We ran PET-OMat-S+D3(BJ) (machine-learned potential) on CuGaI₄ [C2/m] and found that its atomic volume is 30.0 Å3/atom. Experiment gives CuGaI4 (I-4) a volume of 35.91 Å³/atom (diffraction). When Cs₂PdI₆(100) surface [I4/mmm] (8.9-Å-thick slab) is calculated with r2SCAN, the surface energy γ is 0.13 J m⁻². We ran r2SCAN on the (100) surface of ThGeTe [I4/mmm] (4.2 Å film) (remark: doubtful: the cells may differ in a second way, such as a distortion that only some of them made, so their differences needn't come from the stated change) and found that its surface energy γ is 0.83 J m⁻². When S substituting for C (site 1 of 2) in Hf5C3N2 [C2/m] (1 in 9) is calculated with PBEsol (remark: doubtful: it includes the strain energy of another functional's geometry), the energy of substitution is -0.16 eV. We ran PBE+D3(BJ) on spinel MgGa₂O₄ [Fd3̄m] and found that its atomic volume is 10.7 Å3/atom. We ran PBEsol on Te(111) surface [Pm3̄m] (7.3-Å-thick slab) and found that its mean nearest-neighbor separation is 3.000 Å, its film thickness measured between the outermost atomic centers is 4.741 Å and its closest atom–atom distance is 3.000 Å. When the (100) surface of CaPd2Si2 [I4/mmm] (6.2 Å film) is calculated with LDA, the calculated band gap Eg is 0.00 eV. When CdO [F-43m] is calculated with AM05, the calculated band gap Eg is 0.00 eV. When CdO (Fm-3m) is measured, the optical gap is 2.5 eV.